Calculated properties

crystal	symmetry	theory	remark	result	measured
monoclinic HfTi₂Fe₄As₄	Pm, monoclinic	r2SCAN	-	maximum local spin magnetic moment μ_spin within a sphere 2.60 Bohr magnetons	-
monoclinic Rb₃PrPm₂S₆	C2/m, monoclinic	r²SCAN+rVV10	4f levels left out	ΔE_hull 1 meV atom⁻¹; density 4.21 g/cm^3	-
monoclinic La₅Pd₂Au₅	C2/m, monoclinic	r2SCAN	metallic, and in good metals electrons carry most of the heat	Pugh's ductility index (B/G) 4.22; longitudinal elastic wave velocity (vl) 3.14 km s⁻¹; transverse elastic wave velocity vt 1.33 km s⁻¹; average elastic wave velocity vm 1.51 km s⁻¹; Debye temperature θD 152 K; minimum phonon thermal conductivity 0.37 W m⁻¹ K⁻¹	-
rhombohedral CaZr₃Rh₄	R-3m, rhombohedral	r2SCAN	-	spectral width of the hyperbolic regime 0.00 eV; mean interband ε″ (800–2500 nm) 30	-
hexagonal Zr₄AlSnC₂	P-6m2, hexagonal	r2SCAN	-	5p-projected electron count per Sn site in the occupied bands 2.8; Sn 5p-band center vs. EF (occupied states) -3.01 eV; 2p-projected electron count per C site in the occupied bands 3.3; C 2p-band center vs. EF (occupied states) -3.29 eV	-
Ba2TiS4	Pnma	r²SCAN+rVV10	-	average QTAIM atomic volume of Ba 27.1 Å³; average QTAIM atomic volume of Ti 9.8 Å³; average QTAIM atomic volume of S 31.7 Å³	-
monoclinic ZnBe₂Se₃	Cc, monoclinic	r2SCAN	-	hole eff. mass (5° from ab-plane normal) 0.37 m_e; hole effective mass mh* at 5° from [100] 0.85 m_e; hole effective mass along [010] 1.1 m_e	-
monoclinic Ag₂ZnCoF₆	P2₁/c, monoclinic	r²SCAN+U	-	hole effective mass mh* normal to the (001) plane 34 m_e	-
monoclinic Bi₂CuTiO₆	P2₁/c, monoclinic	HSE06	-	theoretical band gap Eg 2.93 eV	-
tetragonal BaIrAgGe	P4/nmm, tetragonal	r2SCAN	-	bare Drude plasma energy 3.47 eV; minimum principal-axis bare plasma energy ħω_p,min 2.32 eV; lowest bulk plasmon energy 10.06 eV; localised surface plasmon Q factor (−ε1/ε2) for 633 nm light 0.09; solar energy absorption of an opaque layer 53 %; visible light transmittance of a 10 nm film 39 %	-
tetragonal BaAg₂BiSb	P4/nmm, tetragonal	r²SCAN+rVV10	-	volume 27.8 Å³/atom	-
ScNiRhAu	Pmmm	r2SCAN	-	ε′(633 nm) 12; imaginary dielectric function ε2(633 nm) 38	-
tetragonal YSi₃	I4/mmm, tetragonal	r2SCAN	-	interband part of Im ε(ω) at a photon energy of 0.5 eV 89; interband part of Im ε(ω) at a photon energy of 0.75 eV 68; interband part of Im ε(ω) at a photon energy of 1 eV 65; interband part of Im ε(ω) at a photon energy of 1.25 eV 37; interband part of Im ε(ω) at a photon energy of 1.5 eV 33; interband part of Im ε(ω) at a photon energy of 2 eV 32	-
hexagonal EuBe₃O₄	P-62c, hexagonal	r²SCAN shifted to the HSE06 gap	-	n(E ⊥ c) at 589 nm 1.99; refractive index along the c axis at 589 nm 1.91	-
monoclinic Li₃Tb₂SbS₆	C2/m, monoclinic	r2SCAN	-	hole effective mass mh* at 5° from [100] 0.55 m_e; hole eff. mass (5° from ab-plane normal) 1.1 m_e; hole effective mass along [010] 1.6 m_e	-
orthorhombic CePtZn	Pnma, orthorhombic	r2SCAN	-	⟨q_Bader⟩(Ce) 1.48 e; ⟨q_Bader⟩(Pt) -1.55 e; ⟨q_Bader⟩(Zn) 0.07 e	-
Ta6NbFe5	Immm	r2SCAN	-	magnitude of the Ta spin magnetic moment with spin-orbit coupling 0.30 Bohr magnetons; magnitude of the Fe spin magnetic moment with spin-orbit coupling 1.64 Bohr magnetons; net μ_spin (SOC) 4.56 μB per formula unit	-
triclinic Yb₂Co(SO₄)₂(TeO₃)₂	P-1, triclinic	r²SCAN+U	-	ΔEf -2.02 eV per atom	-
tetragonal MgPd₂Te	P4/mmm, tetragonal	r2SCAN	-	bare Drude plasma energy 6.12 eV; minimum principal-axis bare plasma energy ħω_p,min 5.59 eV; lowest bulk plasmon energy 14.85 eV; localised surface plasmon Q factor (−ε1/ε2) for 633 nm light 0.13; solar energy absorption of an opaque layer 41 %; visible light transmittance of a 10 nm film 37 %	-
trigonal BaAlIrO₆	P312, trigonal	r2SCAN	-	dE_g/dP 4.3 meV/GPa; theoretical dE_g/d ln V -0.39 eV; theoretical aV (lowest direct gap) -0.44 eV; logarithmic derivative of the magnetic moment with respect to volume 0.08; hydrostatic bulk modulus 91.1 GPa	-
monoclinic Y₂Co₁₇C	C2/m, monoclinic	r2SCAN	-	theoretical band gap Eg 0.00 eV	-
orthorhombic La₆PdAg₂	Amm2, orthorhombic	r2SCAN	-	plasma frequency ωp 1.83 eV; rms electron group velocity at EF 2.05 ×10⁵ m/s; ρλ 33.4 ×10⁻¹⁶ Ω m²; min. plasma freq. 1.62 eV; largest principal plasma frequency 2.15 eV; ρλ product along the best axis 25.9 ×10⁻¹⁶ Ω m²	-
monoclinic Y₂Sc₃Sn₄	P2₁/c, monoclinic	r2SCAN	-	N(EF) including spin-orbit coupling 0.48 per eV per atom	-
triclinic C₁₀H₁₀BrNS	P-1, triclinic	r²SCAN+rVV10	-	volume 10.7 Å³/atom	volume 11.04 Å³/atom (153 K, diffraction)